Computed values

* CaAuSi (space group Pmma): r2SCAN meta-GGA polarization-averaged intraband plasma energy 4.544 eV, ρ × λ (directional average) 18.70 10⁻¹⁶ Ω m²
* TiRh2Li (space group P4/mmm): PET-MAD-S 1.6 (machine-learned potential) G_H 65.14 GPa, polycrystalline Young's modulus (Hill) 168.5 GPa, elastic tensor component C11 254.8 GPa, elastic tensor component C12 125.1 GPa, elastic tensor component C13 55.08 GPa, elastic tensor component C33 252.7 GPa
* Sb2Se (space group P4/nmm): r2SCAN+D3(BJ) volumetric mass density 6.341 g/cm3, mean NN distance 2.882 angstrom, a-axis length 3.637 angstrom, c 12.77 angstrom, average distance from the Sb site to its first coordination shell 3.566 angstrom
* Al2PSb (space group R3m): HSE06 hybrid DFT theoretical E_g (direct) 1.228 eV
* TiAgZnGa (space group P4mm): PBEsol+DMFT theoretical energy gap 0.00 eV
* BaSiSe3 (space group C2/m): HSE06 hybrid DFT formation energy per atom -1.28 eV/atom
* rock-salt LiBr (space group Fm-3m): r2SCAN meta-GGA cell volume per atom 20.8 Å³/atom [measured: volume = 20.81 Å³/atom (diffraction)]
* Hg3Sn2Se4Te (space group R3m): HSE03 cell volume per atom 25.8 Å³/atom
* NaSnCl3 (sodium tin trichloride) (space group Cmc21): r2SCAN+rVV10 hole effective mass (harmonic mean over directions) 1.524 mₑ
* BaY2O2 (space group I4/mmm): r2SCAN meta-GGA formation energy per atom -2.52 eV/atom
* BeHg2Zn2Se5 (space group I-4m2), +1.2% uniaxial strain along [100]: GGA-PBEsol lowest Γ-point phonon frequency excluding acoustic modes (imaginary reported as negative) 24.54 1/cm
* Ta3WO6 (space group R3): PET-MAD-S 1.6 (machine-learned potential) incompressibility 234 GPa
* MgHgZn2S4 (space group R3m), (0001) plane strained biaxially by +2.4%, remaining dimensions unchanged: GGA-PBEsol (remark: without LO-TO splitting) top zone-centre optical mode 354 1/cm
* Sc4Zn3CuSn4 (space group Imm2): GGA-PBEsol lowest Γ-point phonon frequency excluding acoustic modes (imaginary reported as negative) -76.36 1/cm
* WGeSi (space group P4/mmm): LAK cell volume per atom 14.4 Å³/atom
* CoGa2 (space group P4/mmm), -2% isotropic strain within the (110) plane: r2SCAN meta-GGA resistivity ρ at 300 K 9.3 μΩ·cm